First-principles data

Crystal	Space group	Functional	Result	lab value
(102)-oriented Sc2PdAl surface	No. 123	r²SCAN	surface formation energy 1.3 J/m²	-
Nb3Mo	Fm-3m	r²SCAN	bulk modulus B0 198 GPa	Nb0.75Mo0.25 (alloy, Im-3m): bulk modulus 188.8 GPa (298 K, ultrasonic pulse superposition)
Li2CaSiO4 (lithium calcium silicate)	No. 121	r²SCAN+rVV10	atomic volume 10 Å³/atom	volume 10.33 Å³/atom (diffraction)
Ru2Pt3	No. 139	r²SCAN	bulk modulus B0 294 GPa	-
BaBiO2Cl	No. 63	r²SCAN	ion-clamped dielectric constant (r²SCAN) 3.93	-
Sc2CoGe2	No. 12	r²SCAN	shear modulus 69 GPa; Young's modulus (Y) 171 GPa	-
Pt4GaSi3	No. 6	r²SCAN	ΔHf -0.7 eV atom⁻¹	-
AgAsO3	No. 2	r²SCAN+rVV10	net magnetic moment μ 0.0 Bohr magnetons per atom	-
(10-12)-oriented K6Na3AlSb4 surface	No. 194	r²SCAN+rVV10	surface formation energy 0.4 J/m²	-
NiAuIn2	No. 164	r²SCAN	mass per unit volume 10.25 g cm⁻³; energy above the convex hull of competing phases 31 meV/atom; E_coh per atom 3.42 eV atom⁻¹; DOS at the Fermi level 0.40 per eV per atom	-
SrB2O4	Pbcn	r²SCAN	hole polaron level above the VBM 2.44 eV; energy gain upon hole self-trapping 1.015 eV	-
LiMgGa2	No. 139	r²SCAN+rVV10	atomic volume 17 Å³/atom	-